Task: estimate the r²SCAN result for orthorhombic SrCeO3.
Answer: high-frequency dielectric constant 4.76, lowest zone-centre optical mode frequency 73 cm⁻¹, highest phonon frequency at Γ with the non-analytical term correction 657 cm⁻¹ and mean polar phonon frequency 129 cm⁻¹

Task: estimate the Boltzmann equation in r²SCAN+U, with O's mass set to 32 result for MnPd3O6 (Cmmm) (temperature: 300, mass of: O, mass: 32.0) (remark: without scattering by spins).
Answer: κ_ph along b (300 K, Peierls–Boltzmann equation, r²SCAN+U, mass substitution on one element) 13.48 W/(m·K) and κ_ph ∥ c (300 K, phonon BTE, r2SCAN+U, mass of one atomic species changed) 22.88 W/(m·K)

Q: What does HSE06 give for Ca2ZnAsN (P21/m)?
A: The magnetic moment per atom is 0.00 μB per atom.

Task: estimate the r²SCAN+DMFT at 600 K with a fixed double counting result for Fe2TiGa (Fm-3m) (double counting: fixed, kelvin: 600).
Answer: share of the density of states projected onto magnetic ions at the poorer gap edge in dynamical mean-field theory (0 if there is no gap or a wide band sets it) 0.00 %

Q: What does r²SCAN give for SmCrB4 (Pbam)?
A: The enthalpy of formation is -0.64 eV atom⁻¹.

Q: What does HSE06 give for CsTe2O6 (R-3m)?
A: The mean atomic volume is 15.7 Å³ per atom.
Experiment gives it a volume of 15.51 Å³/atom (110 K, diffraction).

Task: estimate the r²SCAN result for UFe2Si2 (I4/mmm).
Answer: photon-energy span of the hyperbolic band 0.00 eV, chroma √(a*² + b*²) 5, CIELAB lightness 76, a* (+ red, − green) -1, CIE b* 5 and lowest principal plasma energy 3.31 eV

Q: What does r²SCAN give for Mg2Pd3Sb4 (I4/mmm)?
A: The mean atomic volume is 22.5 Å³ per atom.

Q: What does r²SCAN give for spinel Ni2GeO4 (remark: without scattering by spins)?
A: The κ_ph,a (300 K, r2SCAN BTE) is 35.89 W/(m·K), the κ_L along b at room temperature (r2SCAN, phonon BTE) is 35.89 W/(m·K), the κ_L along c at room temperature (r2SCAN-BTE) is 35.89 W/(m·K), the isotopically pure average lattice thermal conductivity at room temperature (r2SCAN, BTE) is 37.08 W/(m·K) and the r2SCAN Boltzmann-transport lattice thermal conductivity κ_l along the best-conducting direction at room temperature is 35.89 W/(m·K).

Q: What does r²SCAN+rVV10 give for In2AlAsSe3 (P1)?
A: The mean atomic volume is 26.8 Å³ per atom.

Task: estimate the isotropic Eliashberg theory in PBEsol result for Ba3Sn5 (Cmcm).
Answer: superconducting critical temperature T_c from the isotropic Eliashberg equations 0.5 K

Task: estimate the Meep, on r²SCAN result for LaPd2Si (Pnma).
Answer: contrast for dense lines and spaces on the mask 95.0 % and two-pitch best-focus delta of the mask 7.7 nm

Task: estimate the r²SCAN result for MnCuAl2 (P4/mmm).
Answer: mass density 5.37 g/cm^3, energy relative to the most stable decomposition products -2 meV atom⁻¹, cohesive energy (E_coh) 3.86 eV atom⁻¹ and density of states at the Fermi level 0.30 per eV per atom

Task: estimate the r²SCAN result for Ti3Mn2Rh (P4/mmm).
Answer: magnetic moment per atom 0.11 μB per atom

Task: estimate the r²SCAN result for Rb2CuTaTe4 (Fddd).
Answer: shear modulus of elasticity 6 GPa and Young's modulus (Y) 16 GPa

Task: estimate the r²SCAN result for the (210) surface of MoNiB2 (Pnma) (no spin).
Answer: workfunction 4.85 eV